inverse Heusler Fe2NiSi: theory against experiment

### Lattice constant a
| source | value | notes |
|---|---|---|
| GGA-PBEsol | 5.565 Å | calculated |
| r²SCAN | 5.624 Å | calculated |
| expt. | 5.671 Å | inverse Heusler, Hg2CuTi type, XRD refinement |

### Net moment
| source | value | notes |
|---|---|---|
| LDA | 1.03 μB/atom | calculated |
| r2SCAN+rVV10 | 1.345 μB/atom | calculated |
| GGA-PBE | 1.188 μB/atom | calculated |
| revPBE | 1.203 μB/atom | calculated |
| vdW-DF | 1.265 μB/atom | calculated |
| optB88-vdW | 1.143 μB/atom | calculated |
| MS2 | 1.262 μB/atom | calculated |
| revTPSS | 1.222 μB/atom | calculated |
| r2SCAN-L | 1.268 μB/atom | calculated |
| r²SCAN | 1.357 μB/atom | calculated |
| PBEsol+SOC | 1.157 μB/atom | calculated |
| HSE06 | 1.5 μB/atom | calculated |
| GGA-PBEsol | 1.118 μB/atom | calculated |
| expt. | 1.025 μB | saturation moment per atom, inverse Heusler, Hg2CuTi type, SQUID magnetometry |